First-principles data

PtRhSi [F-43m]
functional: DFT-PBEsol
formation energy from the elements: -0.83 eV/atom

LaMnNbO6 [P312]
functional: DFT-HSE06
formation energy from the elements: -2.72 eV/atom

ordered SrAg3Al0.5Ga1.5 [P-6m2]
functional: DFT-r2SCAN
ρ: 7.064 g/cm^3
nearest-neighbor distance averaged over all atoms: 2.817 Å
lattice constant a: 5.786 Å
unit-cell edge length c: 8.582 Å
Ga–neighbour distance averaged over the 6 closest atoms: 2.723 Å
Al–neighbour distance averaged over the 6 closest atoms: 2.708 Å

VNb4N5 [P-6m2]
functional: HISS
electronic DOS in a window of about ±0.2 eV centered on the Fermi energy: 0.027 states/eV per atom

Li2HfI6 [R-3]
functional: PET-OMat-S+D3(BJ) (machine-learned potential)
bulk modulus K: 16 GPa

TiAuInGa [Pmmm]
functional: PET-MAD-S 1.6 (machine-learned potential)
maximum zone-centre phonon frequency ω_max of the modelled cell: 226.9 cm-1
formation energy referenced to the P4/mmm phases of TiAuIn2 and TiAuGa2: 26.05 meV/atom

MgHf2Au3 [P4/mmm], at p = 2.5 GPa
functional: DFT-HSE06
calculated energy gap: 0.00 eV

KAgSe [P4/nmm]
functional: DFT-HSE06
formation energy from the elements: -0.78 eV/atom

CdCu2SiSe4 [I-42m]
functional: DFT-HSE06
formation energy from the elements: -0.53 eV/atom

BaPbW2O8 [I-4m2]
functional: N12
reciprocal of the direction-averaged inverse hole effective mass: 1.828 m_e
G_VRH: 8.30 GPa
Young's modulus E in the Hill approximation: 23.78 GPa
single-crystal elastic constant C11: 98.29 GPa
single-crystal elastic constant C12: 26.62 GPa

Cd2BeZnS3Se [Pm]
functional: mBJ
reciprocal of the direction-averaged inverse hole effective mass: 0.576 m_e

InScO3 [Imma]
functional: QSGW
calculated energy gap: 4.04 eV

ordered Cd0.25Hg0.25Zn0.5S [I-42m]
functional: EV93
ε∞ (isotropic average): 5.927
zero-frequency electronic refractive index (directional average): 2.434

LiIn2SbTe2 [I-4m2], biaxially strained by +1.5% in the (110) plane
functional: DFT-r2SCAN
minimum optical phonon frequency ω_min at the Γ point (imaginary modes negative): 39.34 cm-1

LiHfRhGe [F-43m]
functional: LMBJ
me*: 0.59 m_e

Cu2GeSe3 [Cc]
functional: SCAN+rVV10
remark: doubtful: it includes the strain energy of another functional's geometry
formation energy from the elements: -0.25 eV/atom
measured: formation enthalpy -173.9 kJ/mol (powder, 298 K, EMF with a solid Cu+ electrolyte)